Crystal; Space group; System; Theory; Remark; Result; lab value
Mn3Co4Pt; P-4m2; Ru substituting for Co (site 2 of 3), 1 in 16; DFT-PBEsol; doubtful; substitution energy -0.02 eV; -
intermetallic Ir₃Sn; P4/mmm, #123; -; DFT-r2SCAN; -; density of states within about 0.4 eV of the Fermi level 0.947 states/eV per atom; -
Nb3Bi; Pm-3n; neutral Nb vacancy, 32-atom cell, Bi-rich; DFT-r2SCAN; -; defect formation energy 2.05 eV; -
KTiPSe₅; P1̄, #2; neutral native K interstitial (Kᵢ), 32-atom supercell; TASK; -; "net spin moment of the cell 1 μB; largest spin moment on one atom 0.581 μB"; -
zirconium molybdenum vanadium sulfide (ZrMo₂VS₈); Imm2, #44; -; rVV10; -; "density of states within about 0.4 eV of the Fermi level 0.255 states/eV per atom; spin polarisation near the Fermi level 45.08 %; largest spin moment on one atom 0.880 μB"; -
caesium silver bismuth chloride double perovskite; -; K-on-Ag substitution (K(Ag)), 1 out of 4; DFT-HSE06; -; "theoretical widest gap near the Fermi level 2.910 eV; theoretical gap between filled and empty levels 2.910 eV"; undoped Cs2AgBiCl6 (double perovskite, Fm-3m): band gap 2.77 eV
actinium platinum iodide (AcPtI); -; neutral I-on-Pt antisite (I(Pt)) in a sheet, vs. pure elements, 24 atoms/cell; GAM; doubtful: it includes the strain energy of another functional's geometry; defect formation energy 1.54 eV; -
Mn3SnC; Pm-3m; -; DFT-PBEsol; -; lattice constant a 3.840 Å; a = 3.989 Å (cubic antiperovskite, powder, 300 K, x-ray diffraction)
(110) intermetallic HfZrAg surface; P4/mmm, #123; d_slab = 6.8 Å; DFT-PBEsol; -; work function 3.82 eV; -
Sn₃Si₅C₃Ge₅; Pm, #6; Bi-on-Ge substitution (Bi(Ge)) (site 1 of 5), 1 out of 10; BEEF-vdW; -; density of states within about 0.4 eV of the Fermi level 0.151 states/eV per atom; -
TaMoS₂Te₂; Pm, #6; -; r2SCAN+rVV10; -; mean spacing of the layers 6.768 Å; -
Pb₇S₂Se₂Te₃; P1̄, #2; -; DFT-PBEsol; doubtful: it relaxed to a cell whose proportions differ from the given one's by over 8%; bulk modulus 50 GPa; -
lanthanum yttrium indium oxide (LaY₂InO); P4/mmm, #123; -; r2SCAN+rVV10; -; density of states within about 0.4 eV of the Fermi level 0.646 states/eV per atom; -
W3MoSSe7; Cm; neutral W vacancy (next to 6 Se), 24-atom cell, from the pure elements; HSE06+D3(BJ); doubtful: it includes the strain energy of another functional's geometry; defect formation energy 5.55 eV; -
ZrCu2Sn; P63/mmc; (10-10) surface, 3.7 Å film; r2SCAN+SOC; -; density of states within about 0.2 eV of the Fermi level 0.352 states/eV per atom; -
(112̄0) intermetallic SrIr₂CuGa₄ surface; R3̄m, #166; d_slab = 8.5 Å; PET-OMat-S (machine-learned potential); -; surface energy 0.89 J/m²; -
vanadium molybdenum germanide (V₂MoGe₂); P4/mbm, #127; -; DFT-PBEsol; -; energy of formation -0.22 eV per atom; -
beryllium cadmium mercury telluride (BeCdHgTe₃); Cm, #8; (010) slab, d_slab = 10.9 Å; HISS+SOC; -; ionization potential 5.63 eV; -
(100) Ag₂CdSiTe₄ surface; I4̄2m, #121; d_slab = 12.5 Å; MACE-MPA-0+D3(BJ) (machine-learned potential); -; surface energy 0.61 J/m²; -
Cu4MoWSe8; I-4m2; -; r2SCAN+rVV10; -; "density 5.790 g/cm³; mean distance to the nearest neighbour 2.375 Å; lattice constant a 7.799 Å; lattice constant c 10.99 Å; mean distance from Mo to its 4 nearest neighbours 2.364 Å; mean distance from W to its 4 nearest neighbours 2.365 Å"; -
manganese iron gallium nitride (Mn₆FeGaN₂); Fm3̄m, #225; -; HISS; -; largest spin moment on one atom 3.628 μB; -
(110) intermetallic Hf₂CuGa surface; Fm3̄m, #225; d_slab = 6.9 Å; DFT-HSE06; -; theoretical band gap 0.00 eV; -
ScAgGe; P-6m2; (11-20) surface, 10.8 Å film; DFT-r2SCAN; -; surface energy 1.34 J/m²; -
LiCa2NSe; C2/m; -; DFT-PBEsol; doubtful: it relaxed to a cell whose proportions differ from the given one's by over 8%; volume 18.1 Å³ per atom; -
cesium terbium sulfide (CsTbS₂); R3̄m, #166; (112̄0) slab, d_slab = 4.1 Å; SevenNet-l3i5 (machine-learned potential); -; surface energy 0.33 J/m²; -
K₂HfTeO₆; Fm3̄m, #225; -; DFT-r2SCAN; -; lattice constant a 8.008 Å; -
(100) RbAuSeS₂ surface; C2/c, #15; d_slab = 12.1 Å; DFT-HSE06; doubtful: the cells may differ in a second way, such as a distortion that only some of them made, so their differences needn't come from the stated change; surface energy 0.11 J/m²; -
CoIn8; P-62m; (10-10) surface, 13.5 Å film; DFT (LDA); doubtful: it includes the strain energy of another functional's geometry; surface energy 0.67 J/m²; -
zirconium chromium aluminum carbide (ZrCrAlC); P6̄m2, #187; -; DFT-PBEsol; -; "lattice constant a 3.071 Å; lattice constant c 13.64 Å; density 5.432 g/cm³; mean distance to the nearest neighbour 2.280 Å; shortest distance between two atoms 1.994 Å"; -
InGa2Te3; Cm; sheet, 1 layer; r2SCAN+D3(BJ); -; cleavage energy 0.25 J/m²; -
BiTe₂Br₄; P1̄, #2; I-on-Te substitution (I(Te)) (site 2 of 2), 1 out of 8; HSE06+D3(BJ); doubtful: it includes the strain energy of another functional's geometry; substitution energy -0.03 eV; -
LaPdSiGe; Amm2, #38; -; rev-vdW-DF2; -; density of states within about 0.4 eV of the Fermi level 0.408 states/eV per atom; -